Computed values

| compound | symmetry | case | theory | remark | result | experiment |
|---|---|---|---|---|---|---|
| YAlN2 | P-4m2 | neutral Al-on-Y antisite, 32-atom cell | DD-RSH-CAM | - | theoretical widest gap near the Fermi level 2.798 eV; theoretical gap between filled and empty levels 2.798 eV | - |
| AgNO$_{3}$ | R-3c | copper-for-silver substitution, 1 of 6 replaced | PBE0 | - | theoretical widest gap near the Fermi level 2.840 eV; theoretical gap between filled and empty levels 2.840 eV | - |
| GeSi$_{5}$ | Pm | arsenic-for-germanium substitution, 1 of 8 replaced | GFN1-xTB (tight binding) | - | theoretical widest gap near the Fermi level 0.402 eV; theoretical gap between filled and empty levels 0.000 eV | - |
| KAt | Fm-3m | neutral potassium vacancy, supercell size: 32 atoms | HSE06 | - | theoretical widest gap near the Fermi level 3.732 eV; net spin moment of the cell 1 μB; largest spin moment on one atom 0.088 μB | - |
| monoclinic Y2O3 | C2/m | - | r2SCAN+rVV10 | - | theoretical widest gap near the Fermi level 4.571 eV; theoretical gap between filled and empty levels 4.571 eV | Y2O3 (cubic, Ia-3): band gap = 5.6 eV |
| cubic CsCdCl$_{3}$ | Pm-3m | - | r2SCANh | - | theoretical widest gap near the Fermi level 3.202 eV; theoretical gap between filled and empty levels 3.202 eV | CsCdCl3 (P63/mmc): optical gap = 4.75 eV (optical absorption) |
| rock-salt SrO | Fm-3m | - | HSE06 | - | theoretical widest gap near the Fermi level 4.768 eV; theoretical gap between filled and empty levels 4.768 eV | band gap = 5.7 eV |
| In5AlAs6 | Pm | - | HSE06 | - | theoretical widest gap near the Fermi level 0.710 eV; theoretical gap between filled and empty levels 0.710 eV | - |
| Ge$_{3}$SiO$_{8}$ | C2 | neutral silicon-on-germanium antisite defect (site 1 of 2), supercell size: 24 atoms | r²SCAN | - | theoretical widest gap near the Fermi level 4.859 eV; theoretical gap between filled and empty levels 4.859 eV | - |
| KIBr$_{2}$ | R-3m | chlorine-for-bromine substitution, 1 of 14 replaced | DD-r2SCANH | - | theoretical widest gap near the Fermi level 4.451 eV; theoretical gap between filled and empty levels 4.451 eV | - |
| Pb$_{5}$SSe$_{3}$Te | Cm | - | HSE06 | doubtful: the cells may differ in a second way, such as a distortion that only some of them made, so their differences needn't come from the stated change | theoretical widest gap near the Fermi level 0.978 eV; theoretical gap between filled and empty levels 0.978 eV | - |
| Fr$_{2}$TlAlF$_{6}$ | Fm-3m | germanium-for-aluminum substitution, doped with 25% germanium | r²SCAN | - | theoretical widest gap near the Fermi level 3.811 eV; theoretical gap between filled and empty levels 0.000 eV | - |